Mo2TaC2 (space group R-3m) was studied in SevenNet-l3i5 (machine-learned potential), where its formation energy equals -0.32 eV per atom. Within PBEsol, SrMg5 (space group P6/mmm) is found to have a cell length a of 6.154 Å, a unit cell dimension c of 5.000 Å, a density of 2.118 g/cm3 and a ⟨dNN⟩ of 3.148 Å. NbZr2CrN4 (space group I-4m2) (collinear AFM, moments changing sign from one (110) plane to the next) was studied in HSE06, where its net magnetic moment μ equals 0.05 μ_B/atom. Sc2CoGaGe (space group C2/m) (-4.5% uniaxial strain along [100], other dimensions held) was studied in r2SCAN (remark: doubtful), where its E(ε) − E(0) equals 22.33 meV atom⁻¹. Within PBEsol, In7GaAs4P4 (space group Pm) is found to have a V/N of 26.1 Å^3/atom. Measurements on ZnMgO2 (alloy, P63mc) find a band gap of 4.5 eV (film). ZnMgO2 (space group P3m1) was studied in LDA+U, where its computed band gap Eg equals 2.44 eV. Within r2SCAN, Zn5MgSe2Te4 (space group P3m1) (biaxially strained by -2.4% in the (0001) plane) is found to have a direction-averaged hole mass mh (harmonic mean) of 0.351 m_e, an E(ε) − E(0) of 10.42 meV atom⁻¹ and a mean in-plane stress σ∥ (positive = tensile) of -2.661 GPa. Within vdW-DF, 1T-NbS2 (space group P-3m1) (+2% uniaxial strain along [11-20]) is found to have a density of states within about 0.2 eV of the Fermi energy of 0.658 states/eV per atom and an average Fermi velocity of 4.145 10⁵ m/s. Pt5Fe (space group C2/m) (biaxially strained by -2% in the (100) plane) was studied in PBEsol+DMFT, where its computed band gap Eg equals 0.00 eV. Within r2SCAN, YBaSe2F (space group P4/mmm) is found to have a formation energy of -2.88 eV per atom. Within r2SCAN, InGa2BP4 (space group P-42m) is found to have a formation energy of -0.28 eV per atom. VPt2S6 (space group C2/m) (keeping the Pt2TaS6 lattice) was studied in r²SCAN+rVV10, where its net magnetic moment μ equals 0.11 μ_B/atom. Within HSE12s, Fe2YCaO5 (space group P4/mmm) (keeping the BaYFe2O5 lattice) is found to have a net magnetic moment μ of 1.00 μ_B/atom. AlNi2Ti (space group P4/mmm) was studied in HSEsol (remark: without LO-TO splitting), where its maximum zone-center phonon frequency (no LO-TO splitting) equals 354 1/cm. Within PBEsol, VRe8 (space group I4/mmm) (on the lattice of VW8) is found to have a ⟨dNN⟩ of 2.690 Å and a mean distance d_avg of the 8 nearest atoms from the Re site of 2.721 Å. Within PBEsol, Al5InP2Sb4 (space group Cm) is found to have an electron band mass of 0.12 m_e. Within HSE06, BiAuCs2 (space group Cmcm) (biaxially strained by +1.5% in the (001) plane) is found to have a largest Bi–ligand distance in the first coordination shell of 2.749 Å and an out-of-plane strain normal to (001) of -1.546 %. Within HSE06, AlRh4Nb (space group F-43m) is found to have a density of states within about 0.2 eV of the Fermi energy of 0.558 states/eV per atom, a Voigt–Reuss–Hill shear modulus of 76.77 GPa, a Hill-averaged Young's modulus of 208.0 GPa, an elastic modulus C11 of 331.1 GPa, an elastic modulus C12 of 192.6 GPa and an elastic modulus C44 of 82.24 GPa. Within PET-OMat-S (machine-learned potential), Ta2BaS6 (space group C2/m) (biaxially strained by +1% in the (100) plane) is found to have an E(ε) − E(0) of 1.300 meV atom⁻¹ and a mean in-plane stress σ∥ (positive = tensile) of 0.729 GPa. CdHgZn4Se6 (space group P3m1) was studied in r2SCAN, where its formation energy equals -0.70 eV per atom. Within HSE06, Zn4AuBa5 (space group P4/mmm) is found to have a density of states within about 0.2 eV of the Fermi energy of 0.802 states/eV per atom. Within r2SCAN, Zn3NaKO4 (space group Cm) (biaxially strained by +2.25% in the (001) plane) is found to have a largest Zn–ligand distance in the first coordination shell of 2.034 Å and an out-of-plane strain normal to (001) of -2.836 %. Within HSE06, Al2Mg3P4 (space group C2/c) (under an applied pressure of 6 GPa) is found to have a cell length a of 11.68 Å, a cell length b of 8.564 Å, a unit cell dimension c of 6.519 Å, a density of 2.555 g/cm3 and a ⟨dNN⟩ of 2.393 Å. Sc4AgNi2Hg (space group R-3m) was studied in PET-OMat-S (machine-learned potential), where its V/N equals 18.5 Å^3/atom.